Computed values

At the DFT (r2SCAN) level, rhombohedral FeLa2LiO6 in R-3, #148 (remark: without LO-TO splitting) shows a highest-frequency Γ mode without LO–TO splitting of 699 cm-1. According to r2SCAN+U, CaMoO3 in Pnma (remark: without LO-TO splitting) has a highest-frequency Γ mode without LO–TO splitting of 782 cm-1. At the hybrid DFT (HSE06) level, monoclinic PbBa2TeO6 in C2/m, #12 (remark: without LO-TO splitting) shows a highest-frequency Γ mode without LO–TO splitting of 689 cm-1. According to PBE0, rhombohedral Zr6Ag7F31 in R-3, #148 (remark: without LO-TO splitting) has a highest-frequency Γ mode without LO–TO splitting of 577 cm-1. According to hybrid DFT (HSE06), tetragonal InScS3 in I41/amd, #141 (remark: without LO-TO splitting) has a highest-frequency Γ mode without LO–TO splitting of 382 cm-1. At the r2SCAN+U level, monoclinic MnCuO2 in C2/m, #12 (remark: without LO-TO splitting) shows a highest-frequency Γ mode without LO–TO splitting of 680 cm-1. Measurements on it find a highest zone-centre phonon of 688.7 cm⁻¹ (powder, Raman scattering). At the r2SCAN+rVV10 level, cubic calcium selenide (CaSe) in F-43m, #216 (remark: without LO-TO splitting) shows a highest-frequency Γ mode without LO–TO splitting of 210 cm-1. When CaSe (Fm-3m) is measured, the highest zone-centre phonon is 168 cm⁻¹ (single crystal, infrared reflection). According to DFT (r2SCAN), tetragonal SnMnLi2Se4 in I-4, #82 (remark: without LO-TO splitting) has a highest-frequency Γ mode without LO–TO splitting of 338 cm-1. At the r2SCAN+U level, monoclinic VHfO4 in C2/m, #12 (remark: without LO-TO splitting) shows a highest-frequency Γ mode without LO–TO splitting of 900 cm-1. At the hybrid DFT (HSE06) level, Ni4CoO8 in C2/m (remark: without LO-TO splitting) shows a highest-frequency Γ mode without LO–TO splitting of 697 cm-1. At the DFT (r2SCAN) level, Li3Ta4O12 in P1 (remark: without LO-TO splitting) shows a highest-frequency Γ mode without LO–TO splitting of 933 cm-1. According to r2SCAN+U+rVV10, rhombohedral MoV3O6 in R3, #146 (remark: without LO-TO splitting) has a highest-frequency Γ mode without LO–TO splitting of 662 cm-1.